Simulation summary

* Hf2SSeTe2 (P3m1): optB88-vdW E_form -1.27 eV/atom
* skutterudite EuOs4Sb12: CHGNet 0.3.0 (machine-learned potential) volume 24.8 Å^3/atom
* ScSnSbS4, sheet: DFT (r2SCAN) (remark: doubtful) VBM depth below vacuum 5.37 eV
* Tl2AlGaSSe3 (P3m1): PBE+D3(BJ) E_form -0.36 eV/atom
* NbSiC2 (R3m): PW91 electronic DOS in a window of about ±0.2 eV centered on the Fermi energy 0.468 states/eV per atom, average band velocity magnitude at E_F 3.314 10⁵ m/s
* NbTi3O8 (niobium titanium oxide) (Cm): DFT (r2SCAN) electronic DOS in a window of about ±0.4 eV centered on the Fermi energy 0.339 states/eV per atom
* NbSeTe (P63mc): HSE03 calculated band gap E_g 0.00 eV
* intermetallic Au7Ag3Sn2Bi3 (P3m1), at 3 GPa: DFT (PBE) electronic DOS in a window of about ±0.4 eV centered on the Fermi energy 0.348 states/eV per atom
* CdZn5STe5 (P3m1): r2SCAN+D3(BJ) electron effective mass 0.17 mₑ
* Cu6AsPO8 (P23): SevenNet-l3i5 (machine-learned potential) (remark: without LO-TO splitting) ω_max(Γ) 904 cm^-1
* Ir2Pd (I4/mmm), -2% uniaxial strain along [001]: DFT (PBE) calculated band gap E_g 0.00 eV
* CuPt-ordered Ga2PAs, R3m configuration, 50% heteroatomic pairs: DFT (PBE) volume 22.3 Å^3/atom
* WMoSe4 (tungsten molybdenum selenide), sheet: GFN1-xTB (tight binding) directional harmonic mean hole mass ⟨1/m_h*⟩⁻¹ 0.958 mₑ
* AlSb (F-43m): SCAN (remark: without LO-TO splitting) ω_max(Γ) 320 cm^-1 [measured: highest zone-centre phonon 319 cm⁻¹ (infrared reststrahlen reflectivity)]
* YHF (F-43m), at 12 GPa: PW91+U electronic DOS in a window of about ±0.2 eV centered on the Fermi energy 0.379 states/eV per atom, average band velocity magnitude at E_F 4.663 10⁵ m/s
* Ge4C (Imma): DFT (PBEsol) volume 18.4 Å^3/atom